Simulation summary

Formula	Space group	Functional	Remark	Bulk modulus B [GPa]	experimental value
Zn2AgBa	No. 160	DFT-PBEsol	-	43	-
ZnSiO3	No. 221	rigid-ion Morse (force field)	-	218	ZnSiO3 (high-pressure P21/c clinopyroxene): bulk modulus = 68 GPa (high-pressure phase, K0 referred to zero pressure)
BaCuAs	P-6m2	DFT-PBEsol	-	59	-
Mo4Sn3PbO16	R3	PET-OMAD-S (machine-learned potential)	-	22	-
ordered Ta0.25Nb0.75Ru	No. 44	PET-OMAD-S (machine-learned potential)	-	241	-
ZnHg2Cd2S5	No. 44	DFT-PBEsol	-	64	-
Fr2ZnTe2	Ibam	DFT-PBEsol	-	16	-
Ag3Li5	No. 65	PET-OMat-S (machine-learned potential)	doubtful: it relaxed to a cell whose proportions differ from the given one's by over 8%	31	-
cubic CdSe	No. 216	PET-OMAD-S (machine-learned potential)	-	51	CdSe (wurtzite, P63mc): bulk modulus = 53 GPa
Ni5AuAg2	Fmm2	EAM (force field)	-	126	-
Sc2NiZn	P4/mmm	DFT-PBEsol	-	98	-
Ti2W3S4Se6	P3m1	r2SCAN+rVV10	-	44	-
Nb2SiC	No. 194	PET-OMAD-S (machine-learned potential)	-	198	-
Ru3Nb2Mo	No. 123	PET-OMat-S (machine-learned potential)	-	234	-
VNi	P4/mmm	DFT (LDA)	-	247	-
InNbTaC	No. 164	DFT-PBEsol	-	181	-
MoRu4Nb	No. 187	PET-OMat-S (machine-learned potential)	-	261	-
RuAuCaSi2	No. 119	MACE-MPA-0 (machine-learned potential)	-	113	-
TiSc2CaO6	No. 148	DFT-PBEsol	-	113	-
Pb2Ge2S3Se	R-3m	PET-OMAD-S (machine-learned potential)	-	59	-
CrLiSe2	No. 160	PET-OMat-S (machine-learned potential)	-	48	-
In2Pt2LaB	No. 123	PET-OMat-S (machine-learned potential)	-	107	-
Al2CuTi3	No. 156	DFT-PBEsol	-	111	-
Al5RhRu4	No. 123	DFT-PBEsol	-	219	-